DFT results

ordered Sn₀.₃Si₀.₇ (space group I4̄m2, tetragonal) by optB88-vdW (remark: doubtful: it includes the strain energy of another functional's geometry) → energy of formation 0.15 eV/atom
RbO (space group P6̄2m, hexagonal) by PBEsol+D3 → volume 20.1 Å³/atom
L10 iron palladium by GGA-PBE (remark: without LO-TO splitting) → top optical phonon 241 cm-1
wurtzite GaP (space group P63mc) by RPBE+D3 → energy of formation -0.43 eV/atom; vs measured: GaP (F-43m): formation enthalpy -103.2 kJ/mol (298 K, tin solution calorimetry)
Re₃SnC (space group Pm3̄m, cubic) by r²SCAN → density of states within about 0.2 eV of the Fermi level 0.986 states/eV per atom
ordered Sn₀.₂₅Si₀.₇₅O₂ (space group Immm, orthorhombic), (010) biaxial strain, ε∥ = +3%, ε⊥ = 0 by GGA-PBEsol → mean distance to the nearest neighbour 1.834 Å, shortest distance from Si to its first shell of neighbours 1.778 Å, longest distance from Si to its first shell of neighbours 2.047 Å
Sc₂InGaO₆ (space group R3, rhombohedral), uniaxially strained by -0.75% along [112̄0] by GGA-PBE → lattice constant a 5.332 Å, lattice constant c 14.41 Å, density 5.229 g/cm³, mean distance to the nearest neighbour 2.033 Å, shortest distance from In to its first shell of neighbours 2.144 Å, longest distance from In to its first shell of neighbours 2.302 Å
PbSi₇ (space group I4̄2m, tetragonal), at the lattice parameters of GeSi₇ by r²SCAN → mean distance to the nearest neighbour 2.330 Å, mean distance from the Pb site to its 4 nearest neighbours 2.554 Å
In₃B₅N₈ (space group Imm2, orthorhombic) by PBE+D3(BJ) → density of states within about 0.4 eV of the Fermi level 0.155 states/eV per atom
Cr (space group Fm-3m) by DFT-LDA → density of states within about 0.2 eV of the Fermi level 1.692 states/eV per atom, mean Fermi velocity 3.530 10⁵ m/s
Sc2AlP3 (space group P-6m2), at 2.5 GPa by DFT-LDA → volume 17.0 Å³/atom
ordered In₀.₅Ga₀.₅Bi (space group P4̄m2, tetragonal) by GGA-PBEsol (remark: doubtful) → density of states within about 0.2 eV of the Fermi level 0.104 states/eV per atom
Sr₂ZnBi₂ (space group Ibam, orthorhombic) by GGA-PBE → density 6.369 g/cm³, mean distance to the nearest neighbour 3.030 Å, lattice constant a 7.083 Å, lattice constant b 13.92 Å, lattice constant c 6.964 Å, mean distance from the Sr site to its 8 nearest neighbours 3.467 Å
β-molybdenum digermanide, (001)-plane biaxial strain: -0.5% by PET-MAD-S 1.6 (machine-learned potential) → energy relative to the unstrained cell 0.892 meV/atom, mean in-plane stress, positive in tension -1.910 GPa
ordered Hf₀.₅Ti₀.₅O₂ (space group I4̄m2, tetragonal) by GGA-PBE → mean electronic relative permittivity 5.387
Sr₂HfNbO₆ (space group P4/mmm, tetragonal) by rVV10 → density of states within about 0.2 eV of the Fermi level 0.253 states/eV per atom
ZrNbTi₂Si₄ (space group Pmmm, orthorhombic) by GGA-PBE → density of states within about 0.2 eV of the Fermi level 0.551 states/eV per atom
Fe₃Co₂ (space group I4/mmm, tetragonal) by PET-OMat-S (machine-learned potential) → volume 11.5 Å³/atom
NiMn (space group P4/mmm, tetragonal), at the lattice parameters of IrMn by SevenNet-0 (machine-learned potential) → bulk modulus 100 GPa
CaCu5-type ThCo₅ by r²SCAN (remark: doubtful: it includes the strain energy of another functional's geometry) → energy of formation -0.05 eV/atom; vs measured: formation enthalpy -102 kJ/mol (give or take 0.024, by direct synthesis calorimetry)
stannite Cu2HgSiTe4 (space group I-42m) by SCAN (remark: doubtful: the gap is so narrow that the bands may be crossed or inverted) → theoretical band gap 0.14 eV
CoNi₃SiV₃ (space group Pm, monoclinic) by GGA-PBEsol → energy of formation -0.27 eV/atom
ordered Hf₀.₅Ti₀.₅I₄ (space group P2, monoclinic), uniaxially strained by +1% along [010] by DFT-LDA → theoretical smallest direct gap 1.009 eV
Mn₃Sn (space group P6₃/mmc, hexagonal) by GGA-PBEsol → net moment 1.24 μB/atom
Li2Mn2B2O7 (space group P21/m) by PBE+U → volume 10.4 Å³/atom
In₂Ga₃AlP₆ (space group Cm, monoclinic) by mBJ → hole mass (harmonic mean over directions) 0.377 m_e
RuCo₄Si₁₀ (space group C2/m, monoclinic) by PET-OMat-S (machine-learned potential) → volume 13.2 Å³/atom
BiSbSe3 (space group P2/m) by SevenNet-0+D3(BJ) (machine-learned potential) → energy relative to the R3m order with 33% unlike pairs -5.358 meV/atom
HfMoCO (space group P3m1, trigonal) by DFT-LDA → volume 10.9 Å³/atom
GeSi3 (space group R3m), +1.5% biaxial strain in the (0001) plane by DFT-LDA (remark: without LO-TO splitting) → top optical phonon 486 cm-1; vs measured: Si0.75Ge0.25 (diamond-type random alloy, Fd-3m): highest zone-centre phonon 502 cm⁻¹ (film, 300 K, Raman scattering)
cubic niobium nitride by r²SCAN → density of states at the Fermi level 0.462 states/eV per atom, shear modulus (Hill average) 138.6 GPa, Young's modulus (Hill average) 363.9 GPa, elastic constant C11 689.3 GPa, elastic constant C12 142.1 GPa, elastic constant C44 84.60 GPa; vs measured: shear modulus 165 GPa (Voigt average of elastic constants measured by neutron scattering), Young's modulus 360 GPa (cubic, 298 K), C11 608 GPa (295 K, neutron scattering), C12 134 GPa (295 K, neutron scattering), C44 117 GPa (295 K, neutron scattering)
Ta₂AuMg (space group Pmmm, orthorhombic) by WC → theoretical band gap 0.00 eV